{"formula": "Hf5Si3", "sg": "P63/mcm", "experiment": "a = 7.89, c = 5.558 Å (Mn5Si3 type)", "xc": "PBE", "lattice constant a [Å]": 7.887, "lattice constant c [Å]": 5.504}
{"formula": "CdHgS2", "sg": "P3m1", "xc": "PBE", "lattice constant a [Å]": 4.219, "lattice constant c [Å]": 6.866, "density [g/cm³]": 5.916, "mean distance to the nearest neighbour [Å]": 2.576, "shortest distance between two atoms [Å]": 2.569}
{"formula": "SiGe", "sg": "P2_1", "case": "Sb_{Si} defect (site 7 of 8), sublattice concentration 1/16", "xc": "r2SCAN", "lattice constant a [Å]": 11.16, "lattice constant b [Å]": 5.578, "lattice constant c [Å]": 11.16, "mean distance from the doped site to its 4 nearest neighbours [Å]": 2.611, "change in volume per atom [%]": 1.682}
{"formula": "ScTe", "sg": "P6_3/mmc", "experiment": "a = 4.097, c = 13.602 Å (293 K, diffraction)", "xc": "r2SCAN", "lattice constant a [Å]": 4.138, "lattice constant c [Å]": 13.76}